Computed values

With HSE06 hybrid DFT, we obtain for ordered Mg0.5Cd0.25Zn0.25O [No. 123] a computed smallest valence-to-conduction band gap at the same k-point of 3.925 eV.
With DFT (PBE), we obtain for CsO [No. 71] (+3% strain along [001], no Poisson relaxation) a hole conductivity effective mass (directional harmonic mean) of 2.094 m0.
With PBE0@PBE, we obtain for ordered Ge0.2Si0.8 [No. 8] (+1% (100) biaxial strain, out-of-plane dimension fixed) a computed smallest valence-to-conduction band gap at the same k-point of 2.160 eV.
With DFT (PBEsol), we obtain for beta-LuBO3 ((0001) in-plane biaxial strain of -1%) a V/N of 11.2 A^3/atom. In experiments on unstrained LuBO3 (R-3c), the volume is 11.31 Å³/atom (diffraction).
With DFT (PBE), we obtain for Cs2SnPbCl3Br3 [No. 6] (remark: doubtful) a minimum first-shell distance around Cl of 2.753 Å and a longest Cl–X distance (X = first-shell neighbor) of 2.979 Å.
Calculations on Si2P2O [No. 36] with PBE+D4 yield a V/N of 17.4 A^3/atom.
With DFT (PBEsol), we obtain for ordered Al0.5In0.5N [No. 160] a length of lattice vector a of 3.301 Å, a lattice constant c of 16.39 Å, a ρ of 5.468 g cm⁻³, an avg. NN distance rNN of 1.951 Å, a minimum first-shell distance around In of 2.098 Å and a longest In–X distance (X = first-shell neighbor) of 2.174 Å.
Calculations on Au2Ag7Sn3 [No. 38] (strained +3.6% in shear between [010] and [100]) with r2SCAN meta-GGA yield an avg. NN distance rNN of 2.898 Å, a minimum first-shell distance around Sn of 2.990 Å and a longest Sn–X distance (X = first-shell neighbor) of 3.199 Å.
Calculations on ordered Pb3Hg0.5Zn0.5Te4 [No. 10] with DFT (PBEsol) yield a computed smallest valence-to-conduction band gap at the same k-point of 0.500 eV.
With HSE06@PBE, we obtain for SiZrGe2O8 [Pmm2] a computed smallest valence-to-conduction band gap at the same k-point of 4.169 eV.
With r2SCAN meta-GGA, we obtain for Cs2V2O3F2 [No. 12] a net spin moment of 0.00 μB per atom.
Calculations on WS3 [No. 221] with r2SCAN meta-GGA yield a DOS(EF) of 0.601 states/eV per atom.